Calculated properties

monoclinic C₄H₃Cl₂NS in P2₁/c (under an applied pressure of 6 GPa) was studied in rVV10, where its average volume per atom equals 11.4 Å³ per atom. Experiment gives C4H3Cl2NS (P21/c) at ambient pressure a volume of 15.05 Å³/atom (293 K, diffraction). Within r2SCAN+D3(BJ)-ATM, orthorhombic Ca₃GeO in Imma is found to have an average volume per atom of 20.6 Å³ per atom. In experiments on Ca3GeO (Pm-3m), the volume is 21.14 Å³/atom (diffraction). Within rVV10, triclinic C₁₂H₁₀CuN₁₂ in P1̄ (under biaxial strain of +1.5% in the (001) plane) is found to have an average volume per atom of 10.7 Å³ per atom. When unstrained C12H10CuN12 (P-1) is measured, the volume is 10.92 Å³/atom (293 K, diffraction). Within MEAM (force field), orthorhombic Ti₃Co₅ in Cmmm (-0.5% strain applied along the [001] axis) is found to have an average volume per atom of 12.2 Å³ per atom. Within WC, orthorhombic ordered AlAs₀.₇₅Sb₀.₂₅ in I2₁2₁2₁ is found to have an average volume per atom of 24.3 Å³ per atom. Within PET-OMat-S (machine-learned potential), tetragonal Zr₂IrNi₃Si₄ in P4̄m2 is found to have an average volume per atom of 14.2 Å³ per atom. ZnInAlTe4 in I-4 was studied in PET-OMAD-S (machine-learned potential), where its average volume per atom equals 31.5 Å³ per atom. Within r2SCAN+rVV10, monoclinic H₄CoO₂F₂ in C2/m is found to have an average volume per atom of 8.0 Å³ per atom. Within HSE06, rhombohedral W₄Mo₃ in R3̄m is found to have an average volume per atom of 15.7 Å³ per atom. rhombohedral In₃VO₇ in R3m was studied in PBEsol, where its average volume per atom equals 14.7 Å³ per atom. Within r2SCAN, trigonal RbMnBiCl₆ in P312 is found to have an average volume per atom of 32.5 Å³ per atom. Within PBEsol, tetragonal YZnAsO in P4/nmm is found to have an average volume per atom of 16.7 Å³ per atom. Within HSE06, monoclinic TlCuTiS₃ in P2₁/m is found to have an average volume per atom of 20.8 Å³ per atom. Within r2SCAN+D3(BJ), orthorhombic ordered W₀.₇₅Mo₀.₂₅S₂ in Imm2 (under biaxial strain of -3% in the (010) plane) is found to have an average volume per atom of 17.1 Å³ per atom. Within PET-OMat-S (machine-learned potential), hexagonal Ni₃Co in P6₃/mmc (under biaxial strain of -1.2% in the (0001) plane) is found to have an average volume per atom of 10.6 Å³ per atom. pyrochlore PbSnO₃ was studied in r2SCAN+SOC, where its average volume per atom equals 15.0 Å³ per atom. In experiments on it, the volume is 15.39 Å³/atom (diffraction). Within PBEsol, tetragonal BaSrCo₄P₈ in P4/mmm (under biaxial strain of +3% in the (001) plane) is found to have an average volume per atom of 17.3 Å³ per atom. orthorhombic Mg₃YLu₂Rh₂Au in Amm2 was studied in PBEsol, where its average volume per atom equals 20.1 Å³ per atom. tetragonal Y₂AuPd₃ in P4mm was studied in HSE06, where its average volume per atom equals 19.6 Å³ per atom. monoclinic IrGa in P2₁/c was studied in PBEsol, where its average volume per atom equals 14.1 Å³ per atom. As measured, IrGa (Pm-3m) has a volume of 13.55 Å³/atom (diffraction). Within r2SCAN, tetragonal Sr₂HfSnS₆ in P4mm is found to have an average volume per atom of 26.8 Å³ per atom. tetragonal Co₄NiAl₅ in P4/mmm was studied in PET-OMat-S (machine-learned potential), where its average volume per atom equals 11.7 Å³ per atom. Within PET-MAD-S 1.6 (machine-learned potential), B2 RhAl in Pm-3m (-2% biaxial strain in the (110) plane) is found to have an average volume per atom of 12.9 Å³ per atom. Within PBEsol, cubic Yb₃InC in Pm3̄m (-0.5% strain applied along the [111] axis) is found to have an average volume per atom of 23.9 Å³ per atom.